Calculated properties

trigonal HfSi2C2Sn (space group P3m1, trigonal); PBE; electronic density of states near the Fermi level (within about 0.2 eV) 0.395 states/eV per atom
Pt2GeSi (space group Pmc21), +1% biaxial strain in the (001) plane; PBEsol; electronic density of states near the Fermi level (within about 0.2 eV) 0.238 states/eV per atom; strain-induced change in total energy 2.391 meV per atom; mean in-plane normal stress in the tension-positive convention 2.565 GPa
hexagonal ReRu9 (space group P-6m2, hexagonal), +0.5% biaxial strain in the (0001) plane; LDA; electronic density of states near the Fermi level (within about 0.2 eV) 0.784 states/eV per atom; strain-induced change in total energy 1.208 meV per atom; mean in-plane normal stress in the tension-positive convention 3.799 GPa
monoclinic SnWS2Se2 (space group P2/m, monoclinic), at 1 GPa; rev-vdW-DF2; electronic density of states near the Fermi level (within about 0.2 eV) 0.405 states/eV per atom
cubic LaLi (space group Pm-3m, cubic), on the lattice of LaMg; PBE; electronic density of states near the Fermi level (within about 0.2 eV) 1.689 states/eV per atom; mean carrier speed at the Fermi energy 3.294 10⁵ m/s
monoclinic MoReS2Se2 (space group Cm, monoclinic), +1.6% biaxial strain in the (100) plane, other dimensions held; LAK; electronic density of states near the Fermi level (within about 0.2 eV) 0.436 states/eV per atom
rhombohedral TiTaC (space group R3m, rhombohedral); RPBE; electronic density of states near the Fermi level (within about 0.2 eV) 0.706 states/eV per atom; mean carrier speed at the Fermi energy 3.461 10⁵ m/s
tetragonal Ta2B (space group I4/mcm, tetragonal), on the lattice of Mo2B; PBEsol; electronic density of states near the Fermi level (within about 0.2 eV) 0.439 states/eV per atom
1T-TiSe2 (space group P-3m1, trigonal), at 6 GPa; LDA; electronic density of states near the Fermi level (within about 0.2 eV) 0.331 states/eV per atom; mean carrier speed at the Fermi energy 5.021 10⁵ m/s
Ba2Si3Ge (space group Imm2); optB88-vdW; electronic density of states near the Fermi level (within about 0.2 eV) 0.326 states/eV per atom
orthorhombic Cr2OTeBr2 (space group Pmm2, orthorhombic); r²SCAN+rVV10; electronic density of states near the Fermi level (within about 0.2 eV) 0.437 states/eV per atom; spin polarisation in the vicinity of the Fermi level 90.37 %; maximum atom-resolved spin moment 3.759 Bohr magnetons
In2GaP2Bi (space group P3m1), -1% biaxial strain in the (0001) plane; MS2; electronic density of states near the Fermi level (within about 0.2 eV) 0.028 states/eV per atom
L10 NiFe (space group P4/mmm, tetragonal), -4.5% biaxial strain in the (001) plane; PBEsol; electronic density of states near the Fermi level (within about 0.2 eV) 0.760 states/eV per atom; mean carrier speed at the Fermi energy 3.986 10⁵ m/s; spin polarisation in the vicinity of the Fermi level -19.28 %; maximum atom-resolved spin moment 2.339 Bohr magnetons; strain-induced change in total energy 46.81 meV per atom; mean in-plane normal stress in the tension-positive convention -17.06 GPa [observed: unstrained NiFe (alloy, Fm-3m): ordered moment 2.6 μB (for Fe, neutron diffuse scattering)]
Ag5NiSn2 (space group Pm), +1% biaxial strain in the (100) plane, other dimensions held; PBE; electronic density of states near the Fermi level (within about 0.2 eV) 0.415 states/eV per atom
hexagonal ScAl2P3 (space group P-6m2, hexagonal); LDA; electronic density of states near the Fermi level (within about 0.2 eV) 0.202 states/eV per atom
hexagonal SnP (space group P63/mmc, hexagonal), started as NiAs type; PBE (remark: doubtful); electronic density of states near the Fermi level (within about 0.2 eV) 0.242 states/eV per atom; relative energy E_rel (reference: I4mm structure) 65.72 meV per atom
orthorhombic IrPtGe2 (space group Pmn21, orthorhombic), at 6 GPa; PBEsol; electronic density of states near the Fermi level (within about 0.2 eV) 0.145 states/eV per atom
hexagonal MoReS4 (space group P-6m2, hexagonal); PBE; electronic density of states near the Fermi level (within about 0.2 eV) 0.554 states/eV per atom; spin polarisation in the vicinity of the Fermi level 14.71 %; maximum atom-resolved spin moment 0.323 Bohr magnetons
cubic CaSbO3 (space group Pm-3m, cubic); LDA; electronic density of states near the Fermi level (within about 0.2 eV) 0.142 states/eV per atom
cubic Mo6CoCu (space group Pm-3, cubic); WC; electronic density of states near the Fermi level (within about 0.2 eV) 1.226 states/eV per atom
trigonal In2PSb (space group P3m1, trigonal), +0.5% biaxial strain in the (11-20) plane; PBEsol (remark: doubtful: the k-mesh, or the interpolation on it, may be too coarse); electronic density of states near the Fermi level (within about 0.2 eV) 0.061 states/eV per atom
TaMoN2Br2 (space group P-6m2); r2SCAN; electronic density of states near the Fermi level (within about 0.2 eV) 0.710 states/eV per atom
tetragonal LiAuSb (space group P4/nmm, tetragonal); LDA; electronic density of states near the Fermi level (within about 0.2 eV) 0.496 states/eV per atom
rhombohedral CoNi3Al4 (space group R3, rhombohedral), on the lattice of CoNi3Si4; MS2; electronic density of states near the Fermi level (within about 0.2 eV) 0.589 states/eV per atom